Simulation summary

With PBE, we obtain for RuIn3 (P42/mnm) a unit-cell edge length a of 7.089 Å, a unit cell dimension c of 7.366 Å, a mass density of 7.994 g/cm³, an average nearest-neighbor distance of 2.696 Å, a smallest first-neighbour distance of ruthenium of 2.681 Å and a longest Ru bond length in the first coordination shell of 3.107 Å. As measured, it has a = 7.003, c = 7.247 Å (diffraction).
With PBEsol, we obtain for AgCuCoSn (F-43m) a mass density of 9.866 g/cm³, an average nearest-neighbor distance of 2.672 Å, a unit-cell edge length a of 6.171 Å and an average Co-site bond length (8 nearest neighbors) of 2.672 Å.
Calculations on SrMgSe2 (R-3m) ((0001) biaxial strain, ε = -1.5%) with PET-OMat-S+D3(BJ) (machine-learned potential) yield a softest optical mode frequency at q = 0 (negative if unstable) of 121.2 cm^-1.
Calculations on CsBiO3 (Pm-3m) (in the unit cell of RbBiO3) with PET-OMat-S (machine-learned potential) yield an isotropic aggregate VP of 4.952 km/s, a vt (polycrystal) of 2.963 km/s and a Debye temperature derived from elastic moduli of 384.7 K.